formula; symmetry; system; method; remark; calculated electronic band gap [eV]; experiment
TiHfN2; P4/mmm; at 2.5 GPa; r2SCAN+rVV10; -; 0.00; -
Pb4SnSe5; I4/mmm; -0.8% uniaxial strain along [001]; WC; doubtful: the gap is so narrow that the bands may be crossed or inverted; 0.14; -
GeO2; P43212; -; PBEsol; -; 3.38; GeO2 (rutile, P42/mnm): band gap 4.68 eV
Zn5MgO6; Cm; +1.2% uniaxial strain along [100]; PBE+D3; -; 1.23; -
BiLiO3; R-3; -; revPBE; -; 0.78; BiLiO3 (Pccn): optical gap 1.63 eV (diffuse reflectance)
HfSi3O8; P2/m; -; GW (G0W0@PBE); -; 3.88; -
BN; Fmm2; -; r2SCAN+rVV10; -; 3.86; BN (hexagonal (hBN), P63/mmc): optical gap 5.9 eV (electron energy loss spectroscopy)
FeLiF3; Cmc21; +2.4% biaxial strain in the (001) plane; AM05; doubtful: so small a gap may close between the k-points; 0.04; -